DFT results

delta-MoN [P63mc] (-1% biaxial strain in the (0001) plane) was studied in PET-OMat-S (machine-learned potential), where its volume equals 10 Å³/atom. When unstrained MoN (P63mc) is measured, the volume is 10.01 Å³/atom (diffraction).
Within PET-OMat-S (machine-learned potential), TiNbGe$_{2}$ [Cmmm, no. 65] is found to have a volume of 17 Å³/atom.
Within DFT-PBEsol, PtIrSi$_{2}$ [Pmn2$_{1}$, no. 31] is found to have a volume of 14 Å³/atom.
Co$_{3}$Pt$_{3}$Ni$_{2}$ [Pmm2, no. 25] was studied in PET-OMat-S (machine-learned potential), where its volume equals 13 Å³/atom.
Within DFT-PBE, La$_{2}$LuAl$_{3}$O$_{9}$ [Cmmm, no. 65] is found to have a volume of 11 Å³/atom.
Hf$_{2}$Ag [I4/mmm, no. 139] (at p = 1.5 GPa) was studied in rev-vdW-DF2, where its volume equals 20 Å³/atom.
Within PET-OMat-S (machine-learned potential), ordered NbW$_{0.5}$Mo$_{0.5}$ [P2/m, no. 10] (-3.6% equibiaxial strain in (100)) is found to have a volume of 17 Å³/atom.
Within DFT-PBEsol, PbGeCSi [R3m, no. 160] is found to have a volume of 18 Å³/atom.
MoSSe [P63mc] was studied in PET-MAD-S 1.6+D3(BJ) (machine-learned potential), where its volume equals 19 Å³/atom.
Within PET-OMat-S (machine-learned potential), CoNiAl$_{2}$ [Pm, no. 6] (+0.8% equibiaxial strain in (001)) is found to have a volume of 13 Å³/atom.
MoPt2-type VNi$_{2}$ (at p = 3 GPa) was studied in PET-OMAD-S (machine-learned potential), where its volume equals 11 Å³/atom. Measurements on VNi2 (Immm) at ambient pressure find a volume of 11.57 Å³/atom (diffraction).
Within DFT-PBEsol, Pt$_{2}$PdRuGe$_{2}$Si$_{2}$ [Pm, no. 6] is found to have a volume of 15 Å³/atom.
Within PBE+D3, ordered Ge$_{0.625}$Sn$_{0.375}$ [P3m1, no. 156] is found to have a volume of 28 Å³/atom.
Within PET-OMat-S (machine-learned potential), ordered Ga$_{0.4}$Al$_{0.6}$Sb [Cm, no. 8] (-4.5% equibiaxial strain in (001)) is found to have a volume of 29 Å³/atom.
Within DFT-PBEsol, ordered Na$_{0.5}$Li$_{0.5}$WO$_{2}$ [C2/m, no. 12] is found to have a volume of 10 Å³/atom.
Mg$_{3}$Ir [P6$_{3}$/mmc, no. 194] (+1.5% equibiaxial strain in (0001)) was studied in DFT-PBEsol, where its volume equals 19 Å³/atom. As measured, unstrained Mg3Ir (P63/mmc) has a volume of 18.43 Å³/atom (diffraction).
Ag$_{10}$Cu$_{2}$Sn$_{3}$Sb [Pm, no. 6] (+0.8% axial strain in the [010] direction) was studied in DFT-PBEsol, where its volume equals 18 Å³/atom.
Sr3ZrTi2O9 [P-3m1] (+0.75% biaxial strain in the (11-20) plane) was studied in rigid-ion Morse (force field), where its volume equals 13 Å³/atom.
Within DFT-PBE, YSc$_{2}$N$_{3}$ [C2/m, no. 12] (C2/m configuration, 50% heteroatomic pairs) is found to have a volume of 13 Å³/atom.
ordered Ge$_{0.2}$Si$_{0.8}$C [R3m, no. 160] was studied in DFT (LDA), where its volume equals 10 Å³/atom.
Within SevenNet-0 (machine-learned potential), GeSc$_{2}$STe$_{3}$ [Imm2, no. 44] (remark: doubtful: it relaxed to a cell whose proportions differ from the given one's by over 8%) is found to have a volume of 28 Å³/atom.
Within PET-OMAD-S (machine-learned potential), Sc$_{4}$RuZnGa$_{2}$ [R-3m, no. 166] (-1.5% axial strain in the [0001] direction) is found to have a volume of 17 Å³/atom.
Within GFN1-xTB (tight binding), ordered Sn$_{0.25}$Si$_{0.75}$ [Fmm2, no. 42] is found to have a volume of 25 Å³/atom.
Within DFT-PBEsol, In$_{5}$GaNAs$_{5}$ [Cm, no. 8] is found to have a volume of 25 Å³/atom.